Calculated properties

According to PBE, titanium monoantimonide [Fm-3m, cubic] has an average DOS within approximately ±0.2 eV of the Fermi level of 1.079 states/eV per atom, a ⟨vF⟩ of 3.424 10⁵ m/s and an E − E(P63/mmc) of 167.2 meV/atom.
According to PBEsol, NaCl-type lanthanum nitride has an atomic volume of 18.1 Å^3/atom. When it is measured, the volume is 18.50 Å³/atom (diffraction).
At the GW (G0W0 from PBE) level, zinc-blende gallium nitride (at 2 GPa) shows a calculated minimum direct band gap of 2.832 eV. Experiment gives GaN (zincblende, F-43m) at ambient pressure a band gap of 3.28 eV.
According to GFN1-xTB (tight binding), ordered GaP0.2As0.8 [Cm, monoclinic] has an atomic volume of 23.7 Å^3/atom.
At the WC level, Al6P5As [C222, orthorhombic] shows a ΔEf of -0.57 eV atom⁻¹.
At the PBE+D3(BJ) level, SbGaSe2Te [Cm] (+1% biaxial strain in the (100) plane) (remark: doubtful) shows an average DOS within approximately ±0.2 eV of the Fermi level of 0.167 states/eV per atom.
At the MACE-MPA-0 (machine-learned potential) level, ordered W0.5Mo0.5O3 [Imma, orthorhombic] (+0.5% uniaxial strain parallel to [010]) shows a strain energy of 0.470 meV/atom and a uniaxial stress (tension positive) of 2.073 GPa.
According to MACE-MPA-0 (machine-learned potential), Pd6GeBi [R-3m, rhombohedral] (+3% biaxial strain parallel to (0001)) has an atomic volume of 17.3 Å^3/atom.
At the PET-OMAD-S (machine-learned potential) level, ZrTaTi2Si4 [Pmmm, orthorhombic] shows a ΔEf of -0.52 eV atom⁻¹.
At the PBEsol level, Re2N3F3 [C2] shows a ΔEf of -0.84 eV atom⁻¹.
According to PBE, GeSi2 [C2/m, monoclinic] (-3% uniaxial strain parallel to [100]) has a lattice parameter along the a axis of 14.18 Å, a b-axis length of 3.938 Å, a unit-cell edge length c of 9.460 Å, a mass per unit volume of 3.370 g/cc, a mean distance to the closest neighbouring atom of 2.375 Å and a shortest Si–X distance (X in the first shell) of 2.349 Å.
At the PBE level, ordered In0.125Ga0.5Al0.375N [Cm, monoclinic] (under uniaxial strain of +3% in the [001] direction, other dimensions fixed) shows a calculated minimum direct band gap of 1.512 eV.
According to Tersoff (force field), 18H-silicon carbide [P3m1, trigonal] (-1% biaxial strain parallel to (11-20)) has a strain energy of 3.709 meV/atom and an avg. in-plane stress (+ = tension) of -5.998 GPa.
At the SevenNet-l3i5 (machine-learned potential) level, AuFeTe2 [P-6m2, hexagonal] (at 2 GPa) shows an atomic volume of 27.5 Å^3/atom.
At the PET-MAD-S 1.6 (machine-learned potential) level, ordered YSc0.5Al0.5N2 [P2/m, monoclinic] (remark: without LO-TO splitting) shows a highest phonon wavenumber at q = 0 (without LO–TO splitting) of 653 1/cm.
At the r2SCAN level, lutetium fluoride [P-3m1, trigonal] (-1.2% uniaxial strain parallel to [0001]) shows a strain energy of 1.467 meV/atom and a uniaxial stress (tension positive) of -3.935 GPa.
At the PBE+D3(BJ) level, ordered In0.25Al0.75N [Cm, monoclinic] (+0.5% uniaxial strain parallel to [001]) (remark: doubtful) shows a hole effective mass (harmonic mean over directions) of 0.802 m₀.
According to PBEsol, ordered CsSnCl1.5I1.5 [P-4m2, tetragonal] has an atomic volume of 40.8 Å^3/atom.
According to PBEsol+U, LuYAl2O6 [I-42m, tetragonal] has a calculated minimum direct band gap of 3.735 eV.
According to MACE-MPA-0 (machine-learned potential), cadmium metagermanate [R-3c, rhombohedral] has a ΔEf of -1.48 eV atom⁻¹.
According to LDA, CuSnO2 [P4mm, tetragonal] (remark: doubtful: it includes the strain energy of another functional's geometry) has a ΔEf of -0.98 eV atom⁻¹.
At the PBE+D3(BJ) level, kochkarite (PbBi4Te7) [P-3m1] (-0.75% biaxial strain in the (0001) plane) shows a relative change in the (0001) interplanar spacing of 0.808 %.
At the PW91 level, a sheet of AuInS2 (on the lattice of AuInSe2) (remark: doubtful) shows an average DOS within approximately ±0.2 eV of the Fermi level of 0.140 states/eV per atom.
At the PET-OMat-S (machine-learned potential) level, YPt2Sn2 [I4/mmm, tetragonal] (remark: without LO-TO splitting) shows a highest phonon wavenumber at q = 0 (without LO–TO splitting) of 213 1/cm.
At the PBE level, YSc3O6 [R3, rhombohedral] (+4.5% biaxial strain parallel to (11-20)) shows a calculated VBM–CBM gap of 3.98 eV.
According to r2SCAN, HfZrTi2S8 [P3m1] (+4.5% biaxial strain in the (0001) plane, other dimensions held) has a calculated minimum direct band gap of 0.389 eV.
At the PBE level, MnNbP2 [P-3m1, trigonal] shows a magnetic moment of 0.44 Bohr magnetons per atom.
At the PET-OMat-S (machine-learned potential) level, AuLi [P63/mmc, hexagonal] (lattice parameters set to AuSn values) (remark: without LO-TO splitting) shows a highest phonon wavenumber at q = 0 (without LO–TO splitting) of 231 1/cm.
According to PET-OMAD-S (machine-learned potential), ZrTa3Si4 [Pm, monoclinic] has a ΔEf of -0.65 eV atom⁻¹.
According to PBE, Co22CdB6 [Fm-3m, cubic] has a lattice parameter along the a axis of 10.50 Å.
According to PBEsol, TiTaNbN3 [I4mm, tetragonal] has an average DOS within approximately ±0.2 eV of the Fermi level of 0.444 states/eV per atom, a Drude ħω_p (rms average over x, y and z) of 9.296 eV, an in-plane Drude plasma frequency of 9.772 eV, a Drude ħω_p (c-axis component) of 8.262 eV, a ρ0λ averaged over transport directions of 5.076 10⁻¹⁶ Ω m² and a resistivity–mean free path product in the basal plane of 4.653 10⁻¹⁶ Ω m².
According to r2SCAN+rVV10, VSnSe4 [P2/m, monoclinic] has a magnetic moment of 0.18 Bohr magnetons per atom.